As measured, bulk CaTe (Fm-3m) has an optical gap of 4.1 eV. HSE06 predicts that the (001) rock-salt CaTe surface (space group Fm-3m) (9.4 Å slab) has a calculated electronic band gap of 2.61 eV.